Formula; Space group; Case; Functional; Remark; Computed band gap Eg [eV]; observed
monoclinic ordered Sn0.0625Ge0.0625Si0.875; Cm; -; TPSS; -; 0.2; -
α-cristobalite germania; -; (100) face, 7.4 Å film; DFT-PBEsol; -; 2.6; bulk GeO2 (amorphous): optical gap 5.63 eV
monoclinic Y2ScGaN4; Cm; (010) face, 4.9 Å film; DFT-PBEsol; -; 0.0; -
rhombohedral Sb2SeTe2; R3m; freestanding sheet, 3 layers; DFT-HSE06; -; 0.2; bulk Sb2SeTe2 (alloy, R-3m): band gap 0.24 eV (300 K, infrared transmission)
Sb (antimony); -; (10-11)-oriented slab, about 11 Å thick, with Ge for the outermost Sb; DFT-PBE; -; 0.0; -
cristobalite-type boron arsenate; I-4; -; HSE06@PBE; -; 6.5; -
monoclinic Ga4AlAs4Sb; Cm; (010) face, 4.1 Å film; DFT-PBEsol; -; 1.5; -
cubic ordered AlAs0.75P0.25; P-43m; -; DFT-PBEsol; -; 1.2; -
rhombohedral MoSTe; R3m; freestanding sheet, 1 layer; WC; -; 1.1; -
In2PSb; P3m1; (11-20) surface, 8.9 Å film; DFT-HSE06; -; 1.6; -
rhombohedral KInS2; R-3m; (11-20) face, 7.8 Å film; HSE06@PBE; -; 3.4; -
PtIn2; Fm-3m; (111) surface, 14.7 Å film; DFT-PBE; -; 0.0; -
triclinic Sc6InGaAl4N12; P-1; -; r²SCAN0; -; 3.4; -
rhombohedral ordered AlP0.5As0.5; R3m; (11-20) face, 7.9 Å film; DFT-PBEsol; -; 1.1; -
vacancy-ordered double perovskite Cs2PbCl6; Fm-3m; -; HSE06@PBE; -; 2.5; -
trigonal InGaAlN3; P3m1; (11-20) face, 9.9 Å film; HSE06@PBE; -; 2.0; -
orthorhombic TiVO4; Pmc21; -; DFT-PBE; -; 0.0; -
orthorhombic magnesium silicon nitride; Pna21; (010) face, 6.5 Å film; DFT (LDA); -; 2.7; bulk MgSiN2 (wurtzite-type superstructure, orthorhombic, Pna21): band gap 5.6 eV (powder, X-ray absorption and emission spectroscopy)
wurtzite zinc oxide; -; (10-10) face, 11.2 Å film; HSE06@PBE; -; 2.6; bulk ZnO (wurtzite, P63mc): band gap 3.2 eV
trigonal Sc3Ga5BAl3N12; P31m; -; DFT-HSE06; -; 3.5; -
orthorhombic Ru3NiPt2Al6; Cmmm; (010) face, 12.8 Å film; DFT-PBEsol; -; 0.0; -
Ga2AlSb3; Cm; -; HSE06@PBE; -; 0.8; -
alpha-cristobalite silica; -; (001) face, 5.3 Å film; PBE0@PBE; -; 6.0; bulk SiO2 (quartz, P3121): band gap 9.0 eV (approximate)
LaCoAl4; Pmma; (001) surface, 13.8 Å film; DFT (LDA); -; 0.0; -
monoclinic InGa7Al2As10; Pm; -; PBE0; -; 1.7; -
chalcopyrite cadmium germanium arsenide; -; -; DFT-r2SCAN; doubtful: the gap is so narrow that the bands may be crossed or inverted; 0.1; band gap 0.57 eV
open-framework Si (Si24); Cmcm; -; PBE0@PBE; -; 1.7; band gap 1.3 eV (orthorhombic o-Si24 (CAS zeolite type), quasidirect, approximate)
trigonal C2Si; P3m1; (11-20) face, 4.4 Å film; WC; -; 0.0; -
monoclinic Hf2TiSnS8; Cm; freestanding sheet, 2 layers; DFT-r2SCAN; -; 0.8; -
tetragonal SrAgSeF; P4/nmm; (100) face, 8.4 Å film; DFT-PBEsol; -; 0.7; -
tetragonal Pb2HfTiO6; P4/mmm; -; DFT-r2SCAN; -; 2.8; -
monoclinic Ga5N2PSbAs; Cm; -; LAK; -; 0.0; -